| Formula | Space group | expt. | Method | Bulk modulus B$_{0}$ [GPa] |
|---|---|---|---|---|
| Ru3 W1 | Pmm2 | - | r2SCAN meta-GGA | 331 |
| In1 Mo1 Pd6 | P4/mmm | - | r2SCAN meta-GGA | 184 |
| Au5 Ga1 Mg1 | P4/mmm | - | r2SCAN meta-GGA | 121 |
| AgNb2PS10 | C2/c | - | r2SCAN+rVV10 | 26 |
| layered LiFeO$_{2}$ | - | LiFeO2 (disordered rock salt, Fm-3m): bulk modulus 152.8 GPa (300 K, synchrotron powder XRD) | r2SCAN+U | 131 |
| Bi2 Ga1 O7 Ta1 | Imma | - | r2SCAN meta-GGA | 182 |
| Pt3 W5 | Cmmm | - | r2SCAN meta-GGA | 319 |
| Ba1 Cu6 S1 Te6 | P2 | - | r2SCAN meta-GGA | 54 |
| Al4 Cr1 Rh5 | P4/mmm | - | r2SCAN meta-GGA | 204 |
| Ag2ZnAl3 | P63/mmc | - | r2SCAN meta-GGA | 97 |
| Ba1 F1 Sc1 Se2 | P4/mmm | - | r2SCAN meta-GGA | 66 |
| Ca3 P4 Pd2 | C2/m | - | r2SCAN meta-GGA | 85 |
| BaSr2O3 | P-3m1 | - | r2SCAN meta-GGA | 86 |
| Ag1 Au2 Si1 Te4 | I$\bar{4}$2m | - | r2SCAN+rVV10 | 59 |
| Li2GeF6 | P42/mnm | - | r2SCAN meta-GGA | 59 |
| C4 Sc1 Zr3 | P2/c | - | r2SCAN meta-GGA | 210 |
| Mg4CuAu2 | R-3m | - | r2SCAN meta-GGA | 73 |
| Co1 Mn2 Si1 | Pmmm | - | r2SCAN meta-GGA | 131 |
| Cr1 F6 Mg1 | R$\bar{3}$ | - | r2SCAN+U | 28 |
| Al4 Au3 La1 | P4/mmm | - | r2SCAN meta-GGA | 108 |
| YAg6Al4 | P-6m2 | - | r2SCAN meta-GGA | 97 |
| Ba2HfSnO6 | Fm-3m | - | r2SCAN meta-GGA | 166 |
| Ag1 Mg5 O6 | C2/m | - | r2SCAN meta-GGA | 157 |
| Ga1 Si3 Sr2 Zn4 | P$\bar{4}$m2 | - | r2SCAN meta-GGA | 70 |